Al2AsSb (space group P3m1), (11-20) surface, 6.3 Å film; GGA-PBEsol; CBM depth below vacuum 4.42 eV
ZB indium phosphide(110) surface, d_slab = 12.5 Å; HSE06@PBE; CBM depth below vacuum 3.83 eV; vs measured: electron affinity = 4.4 eV ((110) face, derived from the photoelectric threshold)
calcium chloride(111) surface (space group Fm-3m, No. 225), d_slab = 15.3 Å; r²SCAN; CBM depth below vacuum 2.10 eV
LiAgTe (lithium silver telluride) (space group F-43m, No. 216), (110) face, d_slab = 4.6 Å; GGA-PBEsol; CBM depth below vacuum 2.95 eV
BiSbS3 (space group P21/m), sheet, 3 layers; r2SCAN+D3(BJ)-ATM; CBM depth below vacuum 5.07 eV
O4SiSn(110) surface (space group C2221, No. 20), d_slab = 5.1 Å; GGA-PBEsol; CBM depth below vacuum 5.59 eV
germanium disulfide-II(110) surface, d_slab = 9.8 Å; rSCAN; CBM depth below vacuum 4.70 eV
zinc blende mercury selenide(110) surface (space group F-43m, No. 216), d_slab = 11.1 Å; GGA-PBE; CBM depth below vacuum 4.99 eV
ScAlN2 (scandium aluminum nitride) (space group P-6m2, No. 187), (11-20) face, d_slab = 7.0 Å; GGA-PBE; CBM depth below vacuum 2.26 eV
Ga2AlP3 (space group P3m1), (11-20) surface, 3.9 Å film; GGA-PBE; CBM depth below vacuum 3.73 eV
lithium metaborate(010) surface (space group P21/c, No. 14), d_slab = 8.7 Å; HSE06@PBE; CBM depth below vacuum 0.88 eV
cadmium metasilicate(100) surface (space group C2/m, No. 12), d_slab = 6.7 Å; GGA-PBE; CBM depth below vacuum 4.68 eV
antiferrodistortive STO(100) surface, d_slab = 5.5 Å; GGA-PBE; CBM depth below vacuum 2.31 eV; vs measured: SrTiO3 (Pm-3m): electron affinity = 3.9 eV
CsRbCu2O4 (space group Amm2), (010) surface, 5.1 Å film; rSCAN; CBM depth below vacuum 1.97 eV
tungsten ditelluride, ultrathin sheet; HSE; CBM depth below vacuum 3.30 eV
PbSSeSn(11-20) surface (space group P3m1, No. 156), d_slab = 8.1 Å; WC (remark: doubtful: the cells may differ in a second way, such as a distortion that only some of them made, so their differences needn't come from the stated change); CBM depth below vacuum 3.81 eV
rock salt magnesium sulfide(110) surface, d_slab = 20.1 Å; HSE06@PBE; CBM depth below vacuum 2.94 eV
GaAlP2 (gallium aluminum phosphide) (space group P3m1, No. 156), (11-20) face, d_slab = 9.6 Å; HSE06@PBE; CBM depth below vacuum 3.63 eV
lead(II) sulfide, slab cut parallel to the (001) plane, thickness of about 12 Å, with substitution of the outermost Pb by Cd; rev-vdW-DF2; CBM depth below vacuum 4.77 eV
magnesium orthostannate(100) surface (space group Pbam, No. 55), d_slab = 13.0 Å; PBE+D3; CBM depth below vacuum 4.83 eV
ferroelectric lithium tantalate(11-20) surface, d_slab = 5.1 Å; HSE06@PBE; CBM depth below vacuum 1.84 eV
In2Ga2AlAs5 (indium gallium aluminum arsenide) (space group R3m, No. 160), (11-20) face, d_slab = 8.3 Å; GGA-PBEsol; CBM depth below vacuum 4.02 eV
SnGeSe4 (space group P2/m), sheet, 1 layer; DFT-LDA; CBM depth below vacuum 5.72 eV
InAlO3 (indium aluminum oxide) (space group P63/mmc, No. 194), (10-10) face, d_slab = 11.3 Å; PBE0@PBE; CBM depth below vacuum 3.53 eV